{"formula": "Nb3TiO8", "sg": "C2/m", "case": "-4.5% biaxial strain in the (001) plane", "xc": "PBE", "density of states within about 0.4 eV of the Fermi level [states/eV per atom]": 0.442, "energy relative to the unstrained cell [meV/atom]": 37.38, "mean in-plane stress, positive in tension [GPa]": -11.45}
{"formula": "S", "sg": "No. 152", "xc": "revPBE+D3", "remark": "doubtful", "electron effective mass [electron masses]": 1.35}
{"formula": "O4SiZr", "sg": "No. 14", "xc": "PBE+D3(BJ)-ATM", "volume [Å³ per atom]": 10.1, "measured": "O4SiZr (I41/amd): volume 10.94 Å³/atom (diffraction)"}
{"formula": "BAlN2", "sg": "P-4m2", "xc": "GW (G0W0@PBEsol)", "theoretical band gap [eV]": 4.54}
{"formula": "AgAs2NiSr", "sg": "No. 119", "case": "-1% biaxial strain parallel to (001)", "xc": "SCAN", "density of states within about 0.2 eV of the Fermi level [states/eV per atom]": 0.377}
{"formula": "S9SeSn5", "case": "freestanding sheet, biaxially strained in plane by +1%", "xc": "PBE", "hole mass (harmonic mean over directions) [m_e]": 0.451}
{"formula": "GaSe", "sg": "P-6m2", "xc": "PBE+D4", "lowest optical phonon at the zone centre (negative if imaginary) [cm⁻¹]": 90.03}
{"formula": "geikielite (MgTiO3)", "sg": "R-3", "case": "-1% biaxial strain in the (0001) plane", "xc": "PET-OMAD-S (machine-learned potential)", "energy relative to the unstrained cell [meV/atom]": 2.563, "mean in-plane stress, positive in tension [GPa]": -4.041}
{"formula": "Al2Se3", "sg": "No. 164", "case": "ε_[1-100] = +2.4%, uniaxial", "xc": "PET-OMat-S+D3(BJ) (machine-learned potential)", "energy relative to the unstrained cell [meV/atom]": 4.349, "uniaxial stress, positive in tension [GPa]": 2.767}
{"formula": "CrWN2", "sg": "P-3m1", "xc": "PBEsol", "remark": "doubtful", "density of states within about 0.2 eV of the Fermi level [states/eV per atom]": 0.648, "mean Fermi velocity [10⁵ m/s]": 4.610}
{"formula": "PPt6Sb", "sg": "No. 107", "xc": "r2SCAN", "density of states within about 0.2 eV of the Fermi level [states/eV per atom]": 0.343}
{"formula": "AlInN4Sc2", "sg": "No. 47", "xc": "PBEsol", "lowest optical phonon at the zone centre (negative if imaginary) [cm⁻¹]": -52.60}
{"formula": "AgAl2Ni", "sg": "No. 160", "case": "+1.5% biaxial strain parallel to (0001)", "xc": "PBEsol", "volume [Å³ per atom]": 14.8}
{"formula": "cubic O3SrTi", "sg": "No. 221", "case": "-2% biaxial strain parallel to (111)", "xc": "PBEsol", "lattice constant a [Å]": 3.862, "density [g/cm³]": 5.293, "mean distance to the nearest neighbour [Å]": 2.085, "shortest distance from Sr to its first shell of neighbours [Å]": 2.700, "longest distance from Sr to its first shell of neighbours [Å]": 2.762, "strain normal to the (111) plane [%]": 1.368, "measured": "unstrained O3SrTi (cubic perovskite, Pm-3m): a = 3.9 Å (ceramic, 298 K, powder XRD); unstrained O3SrTi (isometric, Pm-3m): density 5.13 g/cm³ (single crystal)"}
{"formula": "Pb3Si2Sn3", "sg": "No. 156", "xc": "PET-OMAD-S (machine-learned potential)", "remark": "without LO-TO splitting", "highest zone-center phonon [cm⁻¹]": 285}
{"formula": "Al2NP", "sg": "P3m1", "case": "-1.2% biaxial strain in the (0001) plane", "xc": "PBE", "remark": "without LO-TO splitting", "highest zone-center phonon [cm⁻¹]": 624}
{"formula": "L12 ZrAl3", "sg": "Pm-3m", "xc": "vdW-DF-cx", "density of states within about 0.2 eV of the Fermi level [states/eV per atom]": 0.451}
{"formula": "KLaO6Sn2", "sg": "No. 123", "xc": "PBE", "remark": "without LO-TO splitting", "highest zone-center phonon [cm⁻¹]": 699}
{"formula": "BiVBr6", "case": "sheet", "xc": "r2SCAN", "remark": "doubtful: the run may have ended in a false, metastable or unconverged electronic or spin state", "work function [eV]": 6.30}
{"formula": "Au6CdSe6Zr", "sg": "No. 146", "xc": "HSEsol", "theoretical band gap [eV]": 1.12}
{"formula": "PtW", "sg": "No. 51", "case": "-1% biaxial strain parallel to (100)", "xc": "LDA", "volume [Å³ per atom]": 14.6}
{"formula": "NbS2", "case": "freestanding sheet, +1.5% in-plane uniaxial strain perpendicular to the shortest lattice vector", "xc": "PBE", "work function [eV]": 6.10}
{"formula": "tetragonal rutile O2Sn", "case": "+3.6% biaxial strain in (001), no Poisson relaxation", "xc": "rigid-ion Morse (force field)", "lowest optical phonon at the zone centre (negative if imaginary) [cm⁻¹]": 162.0}
{"formula": "TaW2", "sg": "No. 69", "case": "+2.4% biaxial strain parallel to (001)", "xc": "PBE", "longest distance from W to its first shell of neighbours [Å]": 3.293, "strain normal to the (001) plane [%]": -2.276}